How well do first-principles methods describe half-Heusler YNiSb?

Volume
- calculated, HSEsol: 20.4 Å³/atom
- calculated, DFT (PBE): 21.47 Å³/atom
- calculated, vdW-DF2: 23.3 Å³/atom
- calculated, optB86b-vdW: 20.96 Å³/atom
- calculated, PBE0: 20.99 Å³/atom
- calculated, r2SCAN meta-GGA: 21.14 Å³/atom
- calculated, DFT (PBEsol): 20.55 Å³/atom
- calculated, r2SCANh: 21.01 Å³/atom
- calculated, AM05+U: 20.07 Å³/atom
- calculated, SCAN: 20.71 Å³/atom
- calculated, PET-OMat-S (machine-learned potential): 21.38 Å³/atom
- calculated, SevenNet-l3i5+D3(BJ) (machine-learned potential): 20.73 Å³/atom
- calculated, HSE06 hybrid DFT: 21.01 Å³/atom
- calculated, r2SCAN+rVV10: 20.9 Å³/atom
- expt.: 20.96 Å³/atom (diffraction)

Lattice constant a
- calculated, DFT (PBEsol): 6.272 Å
- calculated, vdW-DF3-opt2: 6.317 Å
- calculated, optB86b-vdW: 6.312 Å
- calculated, LAK: 6.424 Å
- calculated, DFT-LDA: 6.211 Å
- calculated, r2SCAN meta-GGA: 6.331 Å
- calculated, rVV10: 6.41 Å
- calculated, vdW-DF-cx: 6.283 Å
- calculated, HSE06 hybrid DFT: 6.317 Å
- calculated, DFT (PBE): 6.363 Å
- calculated, HSE06+D3: 6.21 Å
- calculated, revPBE: 6.404 Å
- calculated, r2SCAN+D4: 6.311 Å
- calculated, PBE0: 6.316 Å
- expt.: 6.312 Å (diffraction)

Lattice thermal conductivity at 300 K
- calculated, Boltzmann equation in PET-MAD, on a structure that the potential relaxed and DFT didn't, by the Boltzmann equation in a learned potential: 6.93 W/(m K)
- calculated, r2SCAN meta-GGA: 9.084 W/(m K)
- calculated, Boltzmann equation in the hybrid HSE06, by the Boltzmann equation in HSE06: 10.01 W/(m K)
- calculated, PET-OMat-S (machine-learned potential): 8.082 W/(m K)
- calculated, DFT (PBEsol): 9.561 W/(m K)
- calculated, PET-OMAD-S (machine-learned potential): 8.286 W/(m K)
- calculated, Boltzmann equation in r2SCAN: 9.1 W/(m K)
- calculated, PET-MAD-S 1.6 (machine-learned potential): 6.833 W/(m K)
- calculated, Boltzmann equation in r2SCAN+rVV10: 9.77 W/(m K)
- expt.: 2.3 W/(m K) (thermal conductivity, 300 K, lattice part)